Computed values

Formula; Symmetry; Case; observed; Functional; Remark; Electron affinity χ [eV]
ordered AlAs₀.₈Sb₀.₂(1 0 0); I4̄m2; 6.1 Å thick film; -; HSE; -; 4.94
Cd₃SeS₂(1 1 0); Cmc2₁; 6.3 Å thick film; -; HSE06@PBE; -; 3.85
Sn3S4Se2; C2/m; sheet, 2 layers; -; PBE+D3(BJ); -; 5.21
ZrO₂ (zirconium(IV) oxide); P4₂/nmc; (1 0 0) face, 5.4 Å thick film; ZrO2 (phase not stated): electron affinity = 2.07 eV; HSE; -; 1.82
α-cristobalite SiO2; P41212; (100) surface, 12.7 Å film; SiO2 (amorphous): electron affinity = 0.9 eV (300 K, approximate); PBE0@PBE; -; 3.65
ordered Hf₀.₅Zr₀.₅S₂; C2/m; sheet, 2-layer-thick film; -; r²SCAN+D3(BJ); -; 5.24
CaCd₂Sb₂(101̄1); P3̄m1; 7.1 Å thick film; -; PBE+D3(BJ); -; 3.65
MgTe (magnesium telluride); F4̄3m; (1 1 0) face, 11.5 Å thick film; -; PBEsol+SOC; -; 3.42
MoOSe; P213; (001) surface, 5.6 Å film; -; r²SCAN; doubtful: the cells may differ in a second way, such as a distortion that only some of them made, so their differences needn't come from the stated change; 4.69
Ge3Si; P63mc; (10-10) surface, 6.9 Å film, hydrogen-capped; -; GGA-PBEsol; -; 3.55
Cd₂PCl; -; (11-20) film, ca. 9 Å thick, in the ordered crystal's own setting, outermost P sites occupied by Sb; -; r²SCAN+D3(BJ); -; 4.14
sphalerite zinc monoselenide(1 1 0); -; 8.0 Å thick film; electron affinity = 4.12 eV ((110) face, photoemission ionisation energy minus band gap); GGA-PBEsol; -; 3.80
BiSb (bismuth antimonide); -; (11-20) film, ~9 Å thick, outermost Sb replaced by As; -; GGA-PBEsol; -; 4.18
Ga₂AlP₂Sb(112̄0); P3m1; 4.0 Å thick film; -; GGA-PBEsol; -; 3.73
H₂CrO₂; Cmc2₁; sheet, 1 layer thick; -; r²SCAN+rVV10; not the ground state; 1.78
ordered MgCl₀.₅Br₁.₅; P2/m; sheet, 1 layer thick; -; PBE+D3(BJ); -; 2.39
ordered In₀.₅Al₀.₅N(112̄0); P3m1; 5.0 Å thick film; -; HSE; -; 4.09
SbGaSe₂Te; R3m; sheet, 1 layer thick; -; DFT-LDA; doubtful; 4.55
GaBP2; R3m; (11-20) surface, 5.2 Å film; -; DFT-LDA; -; 4.15
antifluorite dimagnesium stannide(1 1 1); Fm3̄m; 11.8 Å thick film; -; DFT-LDA; -; 3.54
ordered Cs₀.₅K₀.₅Br(112̄0); R3̄m; 7.5 Å thick film; -; HSE; -; 1.45
Ge3C; P3m1; (11-20) surface, 7.2 Å film; -; GGA-PBEsol; -; 4.32
ordered GaTe₀.₅Se₀.₅; R3m; sheet, 1 layer thick; -; r²SCAN+D4; doubtful; 3.64
rutile zinc(II) fluoride(1 1 0); -; 6.8 Å thick film; -; GGA-PBE; -; 5.12